Simulation summary

Calculations on Al2NiLa in Cmmm, no. 65 ((001) plane strained biaxially by +1.5%) with vdW-DF-cx yield a theoretical electronic band gap of 0.00 eV. With DFT (PBE), we obtain for Si2Bi2O in I4/mmm (on the lattice of Si2Sb2O) a DOS near EF (about ±0.2 eV) of 0.320 states/eV per atom. With DFT (PBEsol), we obtain for Ga3AsBi2 in Imm2, no. 44 a DOS near EF (about ±0.2 eV) of 0.071 states/eV per atom. With PET-OMat-S (machine-learned potential), we obtain for ZnMnMgN3 in Cc, no. 9 ((100) plane strained biaxially by -2.4%) an atomic volume of 11.5 Å³ per atom. Calculations on GeC in P3m1, no. 156 ((0001) plane strained biaxially by -3%) with DFT (r2SCAN) yield an atomic volume of 11.3 Å³ per atom. With EAM (force field), we obtain for Al3AgNi in P3m1, no. 156 ((0001) plane strained biaxially by +1.2%) (remark: doubtful: it relaxed to a cell whose proportions differ from the given one's by over 8%) an E_strained − E_unstrained of 0.687 meV atom⁻¹ and an average in-plane stress (tensile positive) of 0.497 GPa. With DFT (PBEsol), we obtain for NiPtFe6 in P4/mmm, no. 123 a DOS near EF (about ±0.2 eV) of 0.995 states/eV per atom, a spin polarisation of the electronic states near the Fermi level of -54.73 % and a largest atomic spin magnetic moment of 2.684 μ_B. With DFT (LDA), we obtain for Pb2Se2VO8Cl in P21, no. 4 a theoretical minimum direct energy gap of 1.341 eV. With DFT (r2SCAN), we obtain for Al2Ga2PAs3 in Cm, no. 8 (+1% axial strain in the [100] direction) an atomic volume of 22.3 Å³ per atom. Calculations on NbSSe in P-6m2, no. 187 (uniaxial ε_[0001] = +3%, ε⊥ = 0) with DFT (PBEsol) yield a theoretical electronic band gap of 0.00 eV. Calculations on orthorhombic TiBaO3 with DFT (PBE) yield an atomic volume of 13.6 Å³ per atom. Measurements on it find a volume of 12.87 Å³/atom (diffraction). With DFT (PBEsol), we obtain for Ni2Co2Fe3 in Cm, no. 8 (under biaxial strain of +4.5% in the (010) plane, other dimensions fixed) a mean nearest-neighbour (NN) spacing of 2.426 angstrom, a minimum distance from Ni to its nearest neighbors of 2.418 angstrom and a longest Ni bond length in the first coordination shell of 2.904 angstrom. Calculations on GeNbCSn in P3m1, no. 156 with MACE-MPA-0 (machine-learned potential) yield an E_form of 0.56 eV atom⁻¹. With DFT (PBEsol), we obtain for TaTi2Si6 in C222 (on the lattice of TaTi2Al6) a DOS near EF (about ±0.2 eV) of 0.364 states/eV per atom. Calculations on ZrGeO4 in R-3m (+3.6% shear strain between [1-100] and [0001]) with DFT (r2SCAN) yield a mean nearest-neighbour (NN) spacing of 1.786 angstrom, a minimum distance from O to its nearest neighbors of 1.726 angstrom and a longest O bond length in the first coordination shell of 1.957 angstrom. Calculations on WNbTa2Se8 in P2/m, no. 10 with DFT (PBE) yield a ⟨d⟩ from the Se site to its 3 NNs of 2.575 angstrom.